eta2-AlCu ((001) in-plane biaxial strain of -2.4%) was studied in LDA, where its volume per atom equals 12.9 Å³/atom. In the lab, unstrained AlCu (C2/m) shows a volume of 14.03 Å³/atom (diffraction).

Ni<sub>4</sub>MgGe in P-6m2, hexagonal (under 10 GPa pressure) was studied in PBE, where its electronic density of states near the Fermi level (within about 0.2 eV) equals 0.594 states/eV per atom.

SrAl<sub>2</sub>SnO<sub>6</sub> in P4/mmm, tetragonal was studied in MACE-MPA-0 (machine-learned potential) (remark: without LO-TO splitting), where its highest-frequency Γ mode without LO–TO splitting equals 709 cm⁻¹.

Mo4N3 in I4/mmm was studied in MACE-MPA-0 (machine-learned potential), where its ΔH<sub>f</sub> equals -0.25 eV/atom.

BaCdF<sub>4</sub> in P4/mmm, tetragonal was studied in PBE (remark: doubtful), where its hole eff. mass (directional harmonic avg.) equals 2.957 m_e.

Ag<sub>5</sub>In<sub>3</sub>Sb<sub>4</sub> in Pmm2, orthorhombic was studied in PBEsol, where its maximum distance from Ag to its first-shell neighbors equals 3.389 Å.

YAl<sub>2</sub>Si<sub>2</sub> in P-3m1, trigonal was studied in PBEsol, where its volume per atom equals 19.6 Å³/atom. When YAl2Si2 (P-3m1) is measured, the volume is 20.06 Å³/atom (diffraction).

Within LDA, 2H-PbI2 in P-3m1 is found to have a hole eff. mass (directional harmonic avg.) of 0.669 m_e.

Within revPBE, CrMoC2 in P4/mmm (on the lattice of CrTaC2) is found to have a magnetic moment per atom of 0.49 μB per atom.

Within rVV10, CrNbS4 in P-6m2 (-0.5% biaxial strain in the (0001) plane) (remark: doubtful) is found to have a volume per atom of 18.2 Å³/atom.

K2TaNbO6 in P4mm was studied in HSE03, where its calculated minimum direct band gap equals 3.507 eV.

Within LDA, silver selenide in Pn-3m, cubic is found to have a calculated density of 5.822 g/cm3, an avg. NN distance r<sub>NN</sub> of 2.390 Å, a cell parameter a of 5.519 Å and an avg. NN distance at the Ag site (2 neighbors) of 2.390 Å. Experimentally, Ag2Se (P212121) has a density of 8 g/cm³.

Within PBE, ordered CsCl<sub>0.5</sub>Br<sub>0.5</sub> in P4mm, tetragonal (ε<sub>biax</sub> = -1.5% in the (001) plane, all other strains zero) is found to have an avg. NN distance r<sub>NN</sub> of 3.668 Å, a minimum first-shell distance around Br of 3.722 Å and a maximum distance from Br to its first-shell neighbors of 3.727 Å.

bismuth telluride in R-3m, rhombohedral was studied in HSE06@PBE, where its calculated minimum direct band gap equals 0.535 eV. When Bi2Te3 (R-3m) is measured, the smallest direct gap is 0.18 eV.

LiAg<sub>3</sub>Cl<sub>4</sub> in C2/m, monoclinic ((001) in-plane biaxial strain of +3%) was studied in PBE, where its volume per atom equals 21.5 Å³/atom.

MnFeBr<sub>6</sub> in R3, rhombohedral ((0001) in-plane biaxial strain of +3.6%) was studied in PBEsol, where its maximum site-projected spin moment equals 3.576 μB.

Within r2SCAN, ordered PbS<sub>0.75</sub>Se<sub>0.25</sub> in R-3m, rhombohedral is found to have a calculated minimum direct band gap of 0.543 eV.

Within PBE, ordered CoGe<sub>0.5</sub>Si<sub>0.5</sub> in P2<sub>1</sub>, monoclinic (uniaxial [010] strain of +1%) is found to have a strain energy per atom of 0.748 meV atom⁻¹ and a σ (uniaxial, tension positive) of 2.076 GPa.

GeSi2N4 in Pm was studied in r2SCAN, where its hole eff. mass (directional harmonic avg.) equals 1.154 m_e.

Cs<sub>2</sub>CuAlCl<sub>6</sub> in P4/mmm, tetragonal (with the lattice vectors of Cs<sub>2</sub>CuAlBr<sub>6</sub>) was studied in revPBE, where its electronic density of states near the Fermi level (within about 0.2 eV) equals 0.053 states/eV per atom.

Within LDA, ordered Ga<sub>0.5</sub>Al<sub>0.5</sub>Sb in R3m, rhombohedral is found to have a calculated density of 4.989 g/cm3 and an avg. NN distance r<sub>NN</sub> of 2.633 Å.

Within r2SCAN, GeSi<sub>2</sub> in P3m1, trigonal is found to have a volume per atom of 20.9 Å³/atom.

Within PBE, Co<sub>3</sub>Ni<sub>2</sub>Si<sub>10</sub> in I4/mmm, tetragonal is found to have a ΔH<sub>f</sub> of -0.45 eV/atom.

Cu in Im-3m (at 9 GPa) was studied in LDA, where its volume per atom equals 10.7 Å³/atom. Experiment gives Cu (Fm-3m) at ambient pressure a volume of 11.81 Å³/atom (diffraction).